Au$_2$SnO$_4$ [P1] was studied in r2SCAN+rVV10, where its volume equals 13.9 Å³ per atom. Within r2SCAN, BeSiB$_2$N$_4$ [Pc] is found to have a volume of 7.0 Å³ per atom. alpha-cristobalite silica [P4$_1$2$_1$2] was studied in r2SCAN, where its volume equals 14.2 Å³ per atom. Measurements on it find a volume of 14.27 Å³/atom (296 K, diffraction). SrY$_3$HfN$_5$ [Immm] was studied in r2SCAN, where its volume equals 14.5 Å³ per atom.